Computed values

Measurements on MoBi2O6 (orthorhombic gamma (Aurivillius), Pca21) find a band gap of 2.64 eV (powder, UV-visible diffuse reflectance). With PBEsol, we obtain for MoBi₂O₆ (space group #41) a calculated bandgap of 1.88 eV.

Calculations on the Cd₃MgSTe₃(112̄0) surface (space group #160) (thickness t = 6.7 Å) with LDA yield a calculated bandgap of 1.75 eV.

Calculations on Zn₂Hg₃SeTe₄ (space group #44) with r2SCAN-L (remark: doubtful: the gap is so narrow that the bands may be crossed or inverted) yield a calculated bandgap of 0.05 eV.

With r2SCAN+rVV10, we obtain for the (110) surface of Fr3FeF6 (space group Fm-3m) (6.8 Å film) a calculated bandgap of 2.87 eV.

With r2SCAN+D3(BJ), we obtain for the (010) surface of YNbN2O (space group Pmc21) (18.5 Å film) a calculated bandgap of 2.42 eV.

Calculations on the Pt₃YAs(100) surface (space group #107) (thickness t = 8.0 Å) with HSE06 yield a calculated bandgap of 0.00 eV.

With PBEsol, we obtain for the NbTaTi₂C₄(110) surface (space group #99) (thickness t = 11.0 Å) a calculated bandgap of 0.00 eV.

Calculations on Ta₂PdS₄Se₂ (space group #12) with r2SCAN+D3(BJ) yield a calculated bandgap of 0.00 eV.

Calculations on the AlYSi(101̄0) surface (space group #189) (thickness t = 12.1 Å) with HSE06 yield a calculated bandgap of 0.00 eV.

Calculations on NiSc (space group #221) with HSE06 yield a calculated bandgap of 0.00 eV.

Calculations on the Ir₂BaBAs(100) surface (space group #107) (thickness t = 7.9 Å) with HSE06 yield a calculated bandgap of 0.00 eV.

Calculations on a thin film exposing the (100) face of Al₃Ti₂ (≈8-Å-thick layer, film plane {110} in the underlying cubic frame, outermost Al exchanged for Mg) with HISS yield a calculated bandgap of 0.00 eV.